Simulation summary

r2SCAN+D3(BJ)-ATM run on δ-gallium selenide (remark: without LO-TO splitting) finished: highest zone-center phonon frequency = 310 cm-1; vs measured: GaSe (ε, P-6m2): highest zone-centre phonon = 308 cm⁻¹ (298 K, A1' mode, Raman)
MS2 run on MnCoGa2 in P4/mmm finished: net magnetic moment = 0.7 μB/atom; vs measured: MnCoGa2 (Fm-3m): saturation moment per atom = 0.335 μB (5 K, magnetometry)
HSE06@PBE run on Lu2CdSe4 in Fd-3m, +1.5% biaxial strain in the (110) plane finished: calculated smallest direct gap = 1.384 eV
DFT (LDA) run on In4SeS3 in P-3m1 finished: calculated smallest direct gap = 0.497 eV
PBE+D3(BJ) run on SbNbAs2F2 in P-6m2 finished: density of states within about 0.2 eV of the Fermi level = 0.296 states/eV per atom
SevenNet-0 (machine-learned potential) run on Al2AsP in P3m1, (10-10) biaxial strain, ε = +3% (remark: without LO-TO splitting) finished: highest zone-center phonon frequency = 367 cm-1
DFT (PBE) run on Mn2S2Se, nanosheet (remark: doubtful) finished: net magnetic moment = 1.6 μB/atom
DFT (PBE) run on Be12V in I4/mmm finished: density of states within about 0.4 eV of the Fermi level = 0.226 states/eV per atom, spin polarisation near the Fermi level = 0.19 %, largest spin moment on one atom = 0.408 μB
GFN1-xTB (tight binding) run on AlB3As4 in P-43m, -4.5% biaxial strain in the (001) plane finished: volume = 14 Å³/atom
DFT (PBE) run on LaTiSi in I4_1md finished: density of states within about 0.2 eV of the Fermi level = 1.503 states/eV per atom
DFT (PBEsol) run on TaCoCu in Cmcm, [001], [010] shear strain component = +3% finished: density of states within about 0.4 eV of the Fermi level = 1.193 states/eV per atom, spin polarisation near the Fermi level = -3.18 %, largest spin moment on one atom = 0.843 μB, energy relative to the unstrained cell = 2.855 meV/atom, shear stress = 2.405 GPa
DFT (PBE) run on Pr7V4C9 in C2/m finished: formation energy = -0.1 eV/atom